| Compound | Symmetry | System | Theory | Remark | Result | observed |
|---|---|---|---|---|---|---|
| SrCaAg4S4 | C2/m | - | HSE06 | - | calculated lowest direct band-gap energy E_dir 1.801 eV | - |
| NaLuTe2 | R-3m | - | HSE06 | - | calculated lowest direct band-gap energy E_dir 3.245 eV | - |
| ilmenite-type magnesium metagermanate | R-3 | +3% (10-10) biaxial strain, out-of-plane dimension fixed | ωB97X | - | calculated lowest direct band-gap energy E_dir 10.59 eV | unstrained MgGeO3 (Pbca): optical gap = 5.68 eV (polycrystal, 295 K, diffuse reflectance) |
| Na₂AgP | Cmcm | - | GW (G0W0 from r2SCAN) | - | calculated lowest direct band-gap energy E_dir 1.205 eV | - |
| Ba₂TiPdO₆ | Fm-3m | - | TPSSh | - | calculated lowest direct band-gap energy E_dir 1.557 eV | - |
| Cs₂ZnSiTe₄ | I-42m | - | GW (G0W0 from PBE) | - | calculated lowest direct band-gap energy E_dir 2.718 eV | - |
| Ag₂ZnSiS₄ | Pc | uniaxial strain ε = -3% along [001] | HSE06 | - | calculated lowest direct band-gap energy E_dir 3.061 eV; energy difference ΔE with respect to the unstrained lattice 3.327 meV/atom; uniaxial tensile stress (negative in compression) -1.619 GPa | unstrained Ag2ZnSiS4 (monoclinic, Pc): band gap = 3.28 eV (direct) |
| NaPdO₆Br | P312 | - | evGW0@PBEsol | - | calculated lowest direct band-gap energy E_dir 3.395 eV | - |
| alpha-SnSe | Pnma | +2.25% shear strain between [010] and [100] | r2SCANh | doubtful: the cell may not be fully relaxed | calculated lowest direct band-gap energy E_dir 1.557 eV | unstrained SnSe (Pnma): smallest direct gap = 1.3 eV (bulk) |
| Pb₂CdSe₂Te | P3m1 | - | CAM-B3LYP | - | calculated lowest direct band-gap energy E_dir 3.266 eV | - |
| SiGe | Imm2 | -2.4% (001) biaxial strain, out-of-plane dimension fixed | HSE06 | - | calculated lowest direct band-gap energy E_dir 1.035 eV; energy difference ΔE with respect to the unstrained lattice 17.43 meV/atom; average in-plane normal stress (+ tensile, − compressive) -5.198 GPa | - |
| LaZrTaO₆ | P-31c | lattice parameters set to LaTiTaO₆ values | DD-r2SCANH | - | calculated lowest direct band-gap energy E_dir 6.980 eV | - |
| PS | C2/c | under 4 GPa pressure | r2SCAN+D3(BJ) | - | calculated lowest direct band-gap energy E_dir 1.778 eV | - |
| CdGaAsS | R3m | - | HISS | - | calculated lowest direct band-gap energy E_dir 1.881 eV; directional harmonic mean hole mass ⟨1/m_h*⟩⁻¹ 0.194 m₀ | - |
| SnCdTe₂ | P3m1 | - | HSE06 | - | calculated lowest direct band-gap energy E_dir 0.445 eV | - |
| AgLi₂LaP₂ | P-3m1 | uniaxial strain ε = -1.5% along [0001] | evGW0@r2SCAN | - | calculated lowest direct band-gap energy E_dir 0.713 eV | - |